* InBiBa2Se5 [Cmc21]: HSE06 lattice constant a 4.320 Å, lattice constant b 19.329 Å, lattice constant c 13.332 Å [expt.: a = 4.328, b = 19.117, c = 13.181 Å (293 K, diffraction, on the paper's own axes)]
* beta-AgI: r2SCAN volume 36 Å³ per atom [expt.: volume 34.03 Å³/atom (diffraction)]
* alpha-PtTi: r2SCAN spin moment of Ti 0.33 μB
* TaCaO2N [Pmc21], on the r2SCAN structure: HLE17 calculated band gap 1.7 eV [expt.: TaCaO2N (perovskite, Pnma): band gap 2.4 eV]
* rock-salt PbTe [Fm-3m]: optB88-vdW bulk modulus 41 GPa [expt.: bulk modulus 39.8 GPa]
* VAgCs2S4 [Fddd], on the r2SCAN+rVV10 structure: r2SCANh calculated band gap 2.3 eV
* CdCl2-type MnCl2: PBE lattice constant a 3.698 Å, lattice constant c 20.296 Å [expt.: a = 3.686 Å (CdCl2 type)]
* wurtzstannite CdCu2GeS4, on the r2SCAN structure: r2SCAN0 calculated least direct gap 2.57 eV [expt.: band gap 2.0 eV (wurtz-stannite, 300 K, average or recommended value)]
* Nb2CAs MAX phase: rVV10 lattice constant a 3.368 Å, lattice constant c 12.067 Å [expt.: a = 3.31, c = 11.9 Å (MAX phase)]
* antifluorite Mg2Ge: RPBE lattice constant a 6.483 Å [expt.: a = 6.39 Å]
* Ga3CuK2Se6 [C2/c]: vdW-DF-cx lattice constant a 11.015 Å, lattice constant b 11.033 Å, lattice constant c 20.833 Å, cell angle β 97.62 degrees
* B2 ZnCu: LAK longitudinal speed of sound 4.69 km/s, transverse speed of sound 2.32 km/s, Debye temperature 305 K [expt.: Debye temperature 252 K (β' (CsCl type), Debye model fit to second-order Doppler shift, Mössbauer second-order Doppler shift)]
* kyawthuite (BiSbO4) [C2/c]: PBE+D3 (remark: of the electrons alone, at long wavelengths) refractive index 2.37, birefringence 0.123
* pyrite-type MnTe2: HSEsol volume 27 Å³ per atom [expt.: volume 27.89 Å³/atom (diffraction)]
* Bi2Ca [Cmcm]: r2SCANh Debye temperature 155 K [expt.: Debye temperature 157 K (orthorhombic ZrSi2 type, single crystal, calorimetric, low-temperature specific heat in 500 Oe)]
* Fe2YbO4 [R-3m]: r2SCAN0 net moment 1.4 μB per atom